Calculated properties

ordered Ga0.5Al0.5N in #156, biaxially strained by -1% in the (11-20) plane by DFT-PBEsol => Poisson's ratio (Voigt–Reuss–Hill average) 0.271, polycrystalline longitudinal sound velocity 8.618 km s⁻¹, aggregate shear-wave velocity V_S 4.832 km s⁻¹, Debye characteristic temperature from elastic data 724.4 K
δ-titanium hydride, biaxially strained by -1% in the (001) plane by DFT (r2SCAN) => mean atomic volume 7.2 Å³ per atom; vs expt.: unstrained TiH2 (Fm-3m): volume = 7.25 Å³/atom (diffraction)
rock-salt ScP in Fm-3m by DFT-PBEsol => Poisson's ratio (Voigt–Reuss–Hill average) 0.231, polycrystalline longitudinal sound velocity 7.493 km s⁻¹, aggregate shear-wave velocity V_S 4.432 km s⁻¹, Debye characteristic temperature from elastic data 557.2 K
α-lithium oxide, biaxially strained by -1% in the (001) plane by DFT-PBEsol => orientationally averaged effective hole mass (harmonic average) 1.326 m0, strain energy per atom 1.136 meV atom⁻¹, mean biaxial stress (tension positive) -2.307 GPa
NaCl-type strontium selenide by DFT-PBEsol => mean atomic volume 29.6 Å³ per atom; vs expt.: volume = 30.23 Å³/atom (diffraction)
B1 scandium nitride, biaxially strained by +1.5% in the (001) plane by DFT (r2SCAN) => strain energy per atom 7.072 meV atom⁻¹, mean biaxial stress (tension positive) 6.394 GPa
zinc-blende ZnS in #216, +1.5% uniaxial deformation along [001] by PET-OMat-S (machine-learned potential) => κ_l,avg (300 K) 32.32 W/m-K, lattice thermal conductivity κ_⊥ (normal to c) at 300 K 31.39 W/m-K, lattice thermal conductivity in the c direction at 300 K 34.18 W/m-K, average κ_L at 300 K (isotopically pure) 35.77 W/m-K; vs expt.: ZnS (cubic, F-43m): thermal conductivity = 27 W/(m K) (single crystal, undoped); unstrained ZnS (zincblende, F-43m): thermal conductivity = 26.5 W/(m K) (273 K), thermal conductivity = 0.26 W/(cm K), or 26 W/(m K) (300 K)
ordered Sc0.5In0.5N in #166 by DFT (LDA) => conduction-band effective mass 0.71 m0